DFT results

crystal & symmetry & case & theory & remark & result & lab value \\
\hline
rock-salt ZnO & Fm-3m & +1% biaxial strain in the (001) plane & PET-MAD-S 1.6+D3(BJ) (machine-learned potential) & - & lowest optical phonon frequency at Γ (imaginary shown as negative) 234.6 cm⁻¹ & - \\
lead monotelluride (PbTe) & P6₃/mmc, No. 194 & - & GGA-PBEsol & - & total energy with respect to the NaCl-type structure 138.8 meV/atom & - \\
CuScO2 & P-6m2 & - & GGA-PBEsol & - & mass per unit volume 4.869 g/cm^3; average nearest-neighbor distance 2.088 Å; unit-cell parameter a 3.617 Å; c 4.230 Å; average distance from the Sc site to its 4 nearest neighbors 2.095 Å & - \\
Pt3TeSSe4 & Cm & - & GGA-PBEsol & - & average DOS within approximately ±0.2 eV of the Fermi level 0.276 states/eV per atom & - \\
TiSnTe₄ & P2/m, No. 10 & at the lattice parameters of TiPtTe₄ & rev-vdW-DF2 & - & average nearest-neighbor distance 2.762 Å; average distance from the Sn site to its 6 nearest neighbors 2.923 Å & - \\
pyrochlore Pb2Ta2O7 & Fd-3m & - & r²SCAN & doubtful & directional harmonic mean hole mass ⟨1/m_h*⟩⁻¹ 2.225 m_e & - \\
t-zirconium(IV) oxide & - & under an applied pressure of 7.5 GPa & optB88-vdW & - & volume per atom 11.0 Å³ per atom & ZrO2 (P42/nmc) at ambient pressure: volume = 11.16 Å³/atom (diffraction) \\
In₂GeSiO₇ & Cm, No. 8 & -3% [100] uniaxial strain, lateral dimensions fixed & GGA-PBE & - & computed direct gap E_g,dir 2.872 eV & - \\
ReMoO₆ & Amm2, No. 38 & - & rev-vdW-DF2 & - & E_form -1.82 eV/atom & - \\
Y3AlO6 & Cm & +2.4% biaxial strain in the (001) plane & GGA-PBEsol & - & d_max from Y to its first coordination shell 2.806 Å; out-of-plane strain normal to (001) -1.637 % & - \\
rhombohedral Al4C3 & R-3m & +3% biaxial strain in the (0001) plane, other dimensions held & LDA & - & directional harmonic mean hole mass ⟨1/m_h*⟩⁻¹ 0.770 m_e; E(ε) − E(0) 26.94 meV/atom; ⟨σ_∥⟩ (tension positive) 12.15 GPa & - \\
Al₄TeSe₂S & P3, No. 143 & +2% biaxial strain parallel to (0001) & optB88-vdW & - & computed band gap 1.07 eV & - \\
CoPt₂Al & R3m, No. 160 & at the lattice parameters of CoPt₂Ni & GGA-PBEsol & - & net magnetic moment μ 0.28 μ_B/atom & - \\
InAlN2 & P3m1 & -4.5% uniaxial strain along [0001] & GGA-PBEsol & - & computed band gap 1.23 eV & Al0.5In0.5N (alloy, wurtzite, P63mc): optical gap = 2.56 eV (film, sputtered on sapphire, degenerate n-type 10^20-10^21 cm-3, Burstein-Moss shifted) \\
LiAgCl₂ & P3m1, No. 156 & - & GGA-PBE & - & mass per unit volume 3.175 g/cm^3; average nearest-neighbor distance 2.442 Å; unit-cell parameter a 4.076 Å; c 6.750 Å; average distance from the Ag site to its 4 nearest neighbors 2.598 Å & - \\
PtIrNi2Si4 & Pm & - & GGA-PBEsol & - & E_form -0.67 eV/atom & - \\